compound  space group  case  functional  remark  result  experiment
TiZrSnS₆  Cm, No. 8  -  r2SCAN+D3(BJ)  -  density 3.794 g/cm³; mean distance to the nearest neighbour 2.472 Å; lattice constant a 13.19 Å; lattice constant b 3.582 Å; lattice constant c 8.652 Å; β of the conventional cell 105.4 °  -
CsAuH₂  R3̄m, No. 166  -  DFT-PBEsol  doubtful: it relaxed to a cell whose proportions differ from the given one's by over 8%  electron effective mass 0.55 m_e  -
hexagonal close-packed zinc  -  input structure: Cmcm, No. 63  DFT (LDA)  -  density of states within about 0.2 eV of the Fermi level 0.186 states/eV per atom; mean Fermi velocity 14.44 10⁵ m/s; Drude plasma energy (mean over directions) 9.223 eV; Drude plasma energy (in the basal plane) 8.654 eV; Drude plasma energy (along c) 10.27 eV; resistivity times mean free path, ρλ (mean over directions) 9.090 10⁻¹⁶ Ω m²  plasma energy 10 eV, plasma energy 10.01 eV
Ga₂AlN₃  P3m1, No. 156  -1.5% [0001] uniaxial strain  PET-MAD-S 1.6 (machine-learned potential)  -  volume 11.0 Å³/atom  -
PtPd₄Bi  C2/m, No. 12  -  DFT-r2SCAN  -  lattice constant a 4.946 Å; lattice constant b 8.579 Å; lattice constant c 4.905 Å; density 13.96 g/cm³; mean distance to the nearest neighbour 2.827 Å; mean distance from Pt to its 12 nearest neighbours 2.852 Å  -
zinc silicon nitride  R3̄m, No. 166  -  PET-OMat-S (machine-learned potential)  -  bulk modulus 220 GPa  -
Y₂SbTe  P4/mmm, No. 123  -  TM  -  calculated band gap 0.00 eV  -
ZrMo₃B₄  Pmm2, No. 25  -  DFT-HSE06  -  density of states within about 0.2 eV of the Fermi level 0.288 states/eV per atom  -
high-temperature Ru₂Ge₃  -  biaxial ε_∥ = -1.5%, (001) plane  N12-SX  -  calculated band gap 1.11 eV  unstrained Ru2Ge3 (tetragonal (high-temperature), P-4c2): band gap 0.34 eV (high-temperature phase, from resistivity, resistivity vs temperature)
Cu3TaS3Te  R3m  -  DFT-r2SCAN  -  lattice constant a 8.072 Å; lattice constant c 9.371 Å; density 5.609 g/cm³; mean distance to the nearest neighbour 2.355 Å  -
Pd₂B  Pnnm, No. 58  -  PET-MAD-S 1.6 (machine-learned potential)  -  volume 12.7 Å³/atom  volume 12.47 Å³/atom (diffraction)
CdMg₃ZnS₂Te₃  Cm, No. 8  biaxial ε_∥ = -0.8%, (001) plane  DFT-r2SCAN  without LO-TO splitting  highest zone-center phonon 349 cm-1  -
ScPtPd₂  P4/mmm, No. 123  at a pressure of 15 GPa  rev-vdW-DF2  without LO-TO splitting  highest zone-center phonon 259 cm-1  -
AgVGe  P4/nmm, No. 129  same cell size and shape as MgVGe  optPBE-vdW  -  density of states within about 0.2 eV of the Fermi level 1.026 states/eV per atom  -
Mg₂HgZnTe₄  P4̄m2, No. 115  -  BEEF-vdW  -  formation energy -0.56 eV/atom  -
Li2H4O2BrI  Pmm2  -1% uniaxial strain along [001]  DFT-PBEsol  doubtful: two programs disagree under PBEsol  static dielectric constant 12.1  -
TaAuZn4  P6/mmm  -  DFT (LDA)  -  density of states within about 0.2 eV of the Fermi level 0.374 states/eV per atom  -
B₃PAsSb  P3m1, No. 156  at a pressure of 4 GPa  DFT-HSE06  -  calculated band gap 1.04 eV  -
D022 titanium trialuminide  -  -  MACE-MPA-0 (machine-learned potential)  -  lowest optical phonon at the zone centre (negative if imaginary) 192.7 cm⁻¹  -
rock salt magnesium selenide  -  +5.4% shear, axes [110] and [001]  evGW@r2SCAN  -  calculated band gap 3.12 eV  unstrained MgSe (zinc blende, F-43m): band gap 4.05 eV (300 K)
Sn2GePb5  R3m  -  HISS  -  volume 36.6 Å³/atom  -
silver aluminium sulfide  P3m1, No. 156  biaxial ε_∥ = +0.75%, (112̄0) plane  PET-OMAD-S (machine-learned potential)  -  energy relative to the unstrained cell 0.901 meV/atom; mean in-plane stress, positive in tension 1.146 GPa  -
Cu₄Si  I4/m, No. 87  -  DFT (LDA)  -  elastic constant C33 237.4 GPa; elastic constant C44 99.58 GPa; Poisson's ratio (Hill average) 0.346; longitudinal speed of sound in a polycrystal 5.730 km/s; transverse speed of sound in a polycrystal 2.780 km/s; elastic Debye temperature 417.0 K  -
Nb₂VS₃  R32, No. 155  -  DFT (LDA)  -  formation energy -1.18 eV/atom  -
K₃HCl₂  P3̄m1, No. 164  same cell size and shape as Rb₃HCl₂  DFT-r2SCAN  -  lowest optical phonon at the zone centre (negative if imaginary) 48.26 cm⁻¹; mean electronic relative permittivity 2.233; long-wavelength refractive index (mean over directions) 1.494; birefringence (extraordinary less ordinary index) -0.005  -
Ca₃AlN₃  P4/mmm, No. 123  -  WC  -  calculated band gap 0.00 eV  -
lead oxalate  C2/c, No. 15  same cell size and shape as SnC₂O₄  r2SCAN+rVV10  -  lowest optical phonon at the zone centre (negative if imaginary) 56.59 cm⁻¹  -
CuAg₃  Pm3̄m, No. 221  -  DFT-PBEsol  without LO-TO splitting  highest zone-center phonon 193 cm-1  -
Ga₄SnSb₂Te  I4̄2m, No. 121  -  PET-OMat-S (machine-learned potential)  without LO-TO splitting  highest zone-center phonon 222 cm-1  -
ThSi2-type barium digermanide  -  -  DFT-r2SCAN  -  density 5.543 g/cm³; mean distance to the nearest neighbour 2.775 Å; lattice constant a 4.797 Å; lattice constant c 14.71 Å; mean distance from the Ge site to its 3 nearest neighbours 2.613 Å  density 5.6 g/cm³ (alpha-ThSi2 type, high-pressure phase, measured density), a = 4.755, c = 14.73 Å (alpha-ThSi2 type, high-pressure phase, X-ray diffraction)
Na₄BrCl₃  Pm3̄m, No. 221  -  M05  -  calculated band gap 7.41 eV  -
AgCuInGaTe4  I-4  -  DFT-r2SCAN  -  lattice constant a 6.292 Å; lattice constant c 12.33 Å; density 5.896 g/cm³; mean distance to the nearest neighbour 2.646 Å  -